Calculated properties

Q: What does LDA give for neutral Te on the Sn site in SnSTe (space group I41md) (24-atom supercell, referenced to the pure elements) (remark: doubtful: it includes the strain energy of another functional's geometry)?
A: The formation energy is 0.56 eV.

Q: What does LDA give for neutral Zn on the Sn site in ZnGa2SnN4 (space group I-4) (simulation box of 40 atoms) (remark: doubtful: a missing or small moment may come from starting with too little spin, or none)?
A: The net μ_spin per cell is 0.000 Bohr magnetons and the largest single-site spin moment (m_max) is 0.000 Bohr magnetons.

Q: What does r2SCAN give for ScInGaCrO6 (space group R3)?
A: The isotropic aggregate VS is 3.942 km s⁻¹ and the Debye temperature ΘD from the average sound velocity is 591.8 K.

Task: estimate the MACE-MPA-0 (machine-learned potential) result for the (010) face of MnFe3PtNi3 (space group Imm2) (9.0 Å slab).
Answer: surface energy 2.28 J m⁻²

Task: estimate the TM result for Mg substituting for In (site 4 of 5) in In5BN3P3 (space group P3m1) (5% Mg-doped).
Answer: density of states within about 0.4 eV of the Fermi energy 0.080 states/eV per atom

Q: What does r2SCAN give for the (10-10) surface of ScAu5 (space group P-62m) (4.3 Å film)?
A: The surface energy is 1.13 J m⁻².

Q: What does HSE06 give for KLiCrO4 (space group I-4)?
A: The unit-cell parameter a is 5.553 Å, the c is 8.009 Å, the calculated density is 2.179 g/cm3, the avg. NN distance rNN is 1.837 Å and the smallest interatomic separation is 1.625 Å.

Q: What does SevenNet-l3i5 (machine-learned potential) give for Cr3Mn4 (space group I4/mmm)?
A: The formation enthalpy is -0.08 eV per atom.

Task: estimate the r2SCAN result for a neutral P vacancy (6-fold site) in ZrFe6P4 (space group P-6m2) (33-atom cell) (remark: doubtful).
Answer: density of states within about 0.4 eV of the Fermi energy 0.579 states/eV per atom, spin polarization near EF -28.89 %, net μ_spin per cell 14.62 Bohr magnetons and largest single-site spin moment (m_max) 2.374 Bohr magnetons

Task: estimate the HSE06 result for the (110) face of SnPtS2Te2 (space group Imm2) (10.8 Å slab) (remark: doubtful: it includes the strain energy of another functional's geometry).
Answer: surface energy 0.46 J m⁻²

Task: estimate the SCAN+rVV10 result for the (100) face of YSc2ZrSb2 (space group I4mm) (6.2 Å slab).
Answer: workfunction 3.43 eV

Q: What does r2SCAN+rVV10 give for MnC2O6 (space group R-3)?
A: The volume is 9.9 Å³/atom.
In experiments on MnC2O6 (C2/c), the volume is 14.68 Å³/atom (diffraction).